Computed values

Q: What does GGA-PBEsol give for AlB2-type MgB2 (#191) (uniaxially strained by +1.5% along [11-20]) (remark: without LO-TO splitting)?
A: The highest Γ-point phonon frequency is 689 1/cm.

Q: What does GGA-PBEsol give for Fr2NbOF5 (I4mm) (-4.5% uniaxial strain along [100])?
A: The lowest optical-branch frequency at the BZ center (negative for an imaginary mode) is 16.16 1/cm, the ε_∞ (isotropic average) is 2.372 and the orientationally averaged refractive index in the long-wavelength limit is 1.540.

Task: estimate the GGA-PBEsol result for Sr2MnSnO6 (I4/m) (on the lattice of Sr2TiSnO6).
Answer: largest on-site spin moment 2.546 μB

Task: estimate the r2SCAN+SOC result for BaSr5Ga6 (#8).
Answer: enthalpy of mixing ΔH_mix from the R-3m end members BaGa and SrGa 2.897 meV atom⁻¹

Task: estimate the r²SCAN result for ScAlF6 (Fm-3m) (on the lattice of YAlF6) (remark: without LO-TO splitting).
Answer: highest Γ-point phonon frequency 559 1/cm

Q: What does SCAN give for AlB7P8 (#156) (remark: doubtful: it includes the strain energy of another functional's geometry)?
A: The enthalpy of mixing ΔH_mix from the P63mc end members BP and AlP is 153.6 meV atom⁻¹.

Task: estimate the HSE result for V2S3 (#167) (P = 4 GPa).
Answer: lowest optical-branch frequency at the BZ center (negative for an imaginary mode) 127.9 1/cm

Q: What does r²SCAN give for Ti2WSi6 (#21) (remark: without LO-TO splitting)?
A: The highest Γ-point phonon frequency is 422 1/cm.

Task: estimate the SevenNet-0 (machine-learned potential) result for FeGa (#221).
Answer: formation energy from the elements -0.14 eV atom⁻¹

Task: estimate the r²SCAN result for CdPbAs2 (#115).
Answer: formation energy from the elements -0.06 eV atom⁻¹

Task: estimate the GGA-PBEsol result for Heusler ZrNi2Ga.
Answer: atomic volume 13.7 Å3/atom
When it is measured, the volume is 14.21 Å³/atom (diffraction).

Task: estimate the HSE result for RbAgCl2 (#129).
Answer: computed minimum direct band gap 3.861 eV

Task: estimate the HSE result for ZrTiAu (#107) (at the lattice parameters of ZrTiPd).
Answer: DOS within ~0.2 eV of E_F 0.337 states/eV per atom and average v_F 4.997 10⁵ m/s

Task: estimate the HSE result for Ta2NbWRu2 (#65) (uniaxially strained by +3% along [001]).
Answer: computed bandgap 0.00 eV

Task: estimate the HSE result for HfSnO4 (#65).
Answer: computed bandgap 4.17 eV

Q: What does PET-OMat-S (machine-learned potential) give for SnFe3Ge2 (#191) (remark: without LO-TO splitting)?
A: The highest Γ-point phonon frequency is 282 1/cm.